Compound & Space group & System & Functional & Remark & Ionization energy [eV] & lab value \\
\hline
3R-MoS$_2$ & R3m & 2D sheet, 1 layer & LDA & - & 6.04 & MoS2 (2H monolayer, P63/mmc): ionisation energy = 6.02 eV (monolayer, UPS) \\
beta-Sn$_3$N$_4$(0001) surface & - & 8.6 Å film & GGA-PBEsol & - & 5.80 & Sn3N4 (Fd-3m): ionisation energy = 5.9 eV (film) \\
In1 Sb1 Te3 & R3m & 2D sheet, 1 layer & vdW-DF2 & doubtful & 5.39 & - \\
CdZn2O3 & Imm2 & (010) surface, 20.4 Å film & GGA-PBE & - & 6.05 & - \\